Computed values

orthorhombic Sc3GaN4 (Pmmm) (on the lattice of Sc3InN4) was studied in DFT (LDA), where its theoretical smallest direct gap equals 0.491 eV. Within DFT-HSE06, NiTa2O6 (P-1) is found to have a net magnetic moment of 0.22 μB per atom. trigonal BaAlSiH (P3m1) (-2.4% biaxial strain in the (0001) plane) was studied in GW (G0W0 from LDA), where its theoretical smallest direct gap equals 1.531 eV. Within DFT-PBEsol, a 2D sheet of HfTaSn2S8 (+1.5% biaxial strain in its plane) is found to have a density of states within about 0.2 eV of the Fermi level of 0.147 states/eV per atom, an energy relative to the unstrained cell of 4.361 meV/atom and a mean in-plane stress, positive in tension of 1.259 N/m. InGaSe2 (P63mc) was studied in r²SCAN+rVV10, where its hole mass (harmonic mean over directions) equals 0.207 m_e. tetragonal TiNiSi2 (P4/mmm) (+3% uniaxial strain along [001]) was studied in MACE-MPA-0 (machine-learned potential), where its energy relative to the unstrained cell equals 5.793 meV/atom and its uniaxial stress, positive in tension equals 5.114 GPa. Within DFT-PBEsol, BiPd (P21/c) is found to have a density of states within about 0.4 eV of the Fermi level of 0.447 states/eV per atom and an energy relative to the Cmc21 structure of -3.88 meV/atom. Within AM05, B2 PdCu (Pm-3m) is found to have a Poisson's ratio (Hill average) of 0.367. Ba2SbVO6 (P4/mmm) (spins alternating (001) planes) was studied in DFT-PBE, where its density equals 6.487 g/cm³ and its mean distance to the nearest neighbour equals 2.201 Å. SnWO5 (Cc) (-3% uniaxial strain along [010]) was studied in DFT-PBEsol (remark: doubtful), where its hole mass (harmonic mean over directions) equals 5.159 m_e. CaCl2 (Fm-3m) was studied in DFT-PBEsol, where its static dielectric constant equals 9.9. Experiment gives CaCl2 (deformed rutile, Pnnm) a static permittivity of 10.5. Within DFT-PBEsol, K3TaNb2O9 (Amm2) (+1.5% biaxial strain in the (100) plane) is found to have an energy relative to the unstrained cell of 3.876 meV/atom and a mean in-plane stress, positive in tension of 3.228 GPa. Ni4GeSi (Pmmn) (-1.6% uniaxial strain along [010]) was studied in DFT-PBE, where its density of states within about 0.4 eV of the Fermi level equals 0.543 states/eV per atom, its energy relative to the unstrained cell equals 2.452 meV/atom and its uniaxial stress, positive in tension equals -4.490 GPa. trigonal YAl2N3 (P-3m1) was studied in PET-MAD-S 1.6 (machine-learned potential), where its shear modulus (Hill average) equals 135.6 GPa, its Young's modulus (Hill average) equals 334.2 GPa, its elastic constant C11 equals 404.8 GPa, its elastic constant C12 equals 147.8 GPa, its elastic constant C13 equals 63.40 GPa and its elastic constant C33 equals 511.6 GPa. Within PET-OMat-S (machine-learned potential), monoclinic Co3PtSi8 (C2/m) (remark: without LO-TO splitting) is found to have a highest zone-center phonon frequency of 389 cm⁻¹. NiAs-type IrSn (P63/mmc) was studied in DFT-PBEsol, where its volume equals 19.2 Å³ per atom. Experiment gives it a volume of 19.05 Å³/atom (diffraction).